DFT results

Within r2SCAN, monoclinic BiScO4 (space group P2/c) is found to have a V/N of 14.5 Å³ per atom. Within r2SCAN, monoclinic Na5SiO3N (space group P21/m) is found to have a V/N of 12.7 Å³ per atom. orthorhombic sodium metasilicate (Na2SiO3) (space group Pnma) was studied in r2SCAN, where its V/N equals 12.7 Å³ per atom. Experiment gives Na2SiO3 (Cmc21) a volume of 12.58 Å³/atom (diffraction). triclinic Hf3Nb4C5 (space group P-1) was studied in r2SCAN, where its V/N equals 13.6 Å³ per atom. Within r2SCAN, tetragonal NaY3Sc4Si3Te (space group P4/nmm) is found to have a V/N of 23.7 Å³ per atom. Within r²SCAN+rVV10, trigonal CdSn4Se5 (space group P3m1) is found to have a V/N of 27.9 Å³ per atom. Within r2SCAN, monoclinic BaV2TeO8 (space group P21/c) is found to have a V/N of 15.1 Å³ per atom. In the lab, it shows a volume of 15.06 Å³/atom (293 K, diffraction). tetragonal BaCu2As2 (space group I4/mmm) was studied in r2SCAN, where its V/N equals 20.8 Å³ per atom.